First-principles data

strontium hafnate in No. 221, constrained to the SrRuO3 lattice by r²SCAN -> calculated direct gap Eg,dir 4.647 eV; vs measured: SrHfO3 (Pnma): band gap 6.1 eV (film, spectroscopic ellipsometry)
antimony in No. 221, P = 1.5 GPa by r²SCAN -> density of states N(E) averaged over approximately EF ± 0.2 eV 0.445 states/eV per atom, mean Fermi velocity ⟨vF⟩ 16.76 10⁵ m/s